{"compound": "tantalum pentoxide (Ta2O5)", "space_group": "Cmmm, no. 65", "method": "PBEsol", "volume per atom [Å³ per atom]": 13.8, "measured": "Ta2O5 (Pmmm): volume 12.73 Å³/atom (diffraction)"}
{"compound": "BST50 (BaSrTi2O6)", "space_group": "R3m, no. 160", "system": "neutral Ti vacancy (site 2 of 2), 30-atom cell", "method": "PBE", "largest local magnetic moment (spin contribution) [μB]": 0.802}
{"compound": "arsenic triselenide (As2Se3)", "space_group": "P21/c, no. 14", "method": "HSE06@PBE", "theoretical band gap [eV]": 1.55, "measured": "band gap 1.99 eV (an indirect gap, at 10 K, by electroabsorption, on a single crystal)"}
{"compound": "ZnTe", "space_group": "F-43m", "system": "(110) surface, 8.7 Å film", "method": "GLLB-SC", "theoretical band gap [eV]": 2.84, "measured": "bulk ZnTe (F-43m): band gap 2.26 eV"}
{"compound": "niobium pentoxide (Nb2O5)", "space_group": "Pmmn, no. 59", "system": "(010) slab, 19.3 Å film", "method": "r2SCAN", "ionisation energy [eV]": 6.09, "measured": "Nb2O5 (phase not stated): ionisation energy 7.79 eV"}
{"compound": "boron phosphide (BP)", "space_group": "I-4m2, no. 119", "system": "neutral P vacancy, under +1.6% of biaxial strain in the (001) plane, 32-atom cell, P-rich", "method": "PET-OMat-S+D3(BJ) (machine-learned potential)", "ΔEf [eV]": 6.06}
{"compound": "In2SeS", "space_group": "P-6m2, no. 187", "method": "PBE+D3(BJ)", "theoretical largest eigenvalue gap in the neighborhood of the Fermi level [eV]": 0.558, "theoretical energy gap between occupied and unoccupied states [eV]": 0.558}
{"compound": "AgCuAl", "space_group": "P3m1", "method": "PET-MAD-S 1.6 (machine-learned potential)", "volume per atom [Å³ per atom]": 14.8}
{"compound": "(100)-oriented TaNbSe8 surface", "space_group": "P422, no. 89", "system": "18.0 Å film", "method": "PBE", "density of states N(E) averaged over approximately EF ± 0.2 eV [states/eV per atom]": 0.286}
{"compound": "InGa6AlN8", "space_group": "Pm", "system": "neutral N vacancy (site 8 of 8), 32-atom cell, from the pure elements", "method": "PET-OMat-S (machine-learned potential)", "ΔEf [eV]": 3.26}
{"compound": "Ti2TaNbSi8", "space_group": "C222, no. 21", "method": "PBE", "theoretical band gap [eV]": 0.00}
{"compound": "MgPd", "system": "(110)-oriented slab, about 9 Å thick, with In for the outermost Mg", "method": "LDA", "remark": "doubtful", "density of states N(E) averaged over approximately EF ± 0.2 eV [states/eV per atom]": 0.455}
{"compound": "TiNbAl6", "space_group": "P4/mmm, no. 123", "method": "r2SCAN", "unit-cell edge length a [Å]": 3.822, "c [Å]": 8.585}
{"compound": "palladium (Pd)", "system": "(001)-oriented slab, about 10 Å thick, with Cu for the outermost Pd", "method": "PBE", "density of states N(E) averaged over approximately EF ± 0.2 eV [states/eV per atom]": 1.201}
{"compound": "WSSe", "space_group": "P-3m1, no. 164", "system": "freestanding sheet, 4 layers", "method": "PBE+D3(BJ)", "cleavage energy Ecl [J/m2]": 0.57}
{"compound": "(11-20)-oriented HgZn2Te3 surface", "space_group": "P3m1, no. 156", "system": "8.8 Å film", "method": "HSE06@PBE", "theoretical minimum direct band gap [eV]": 2.034}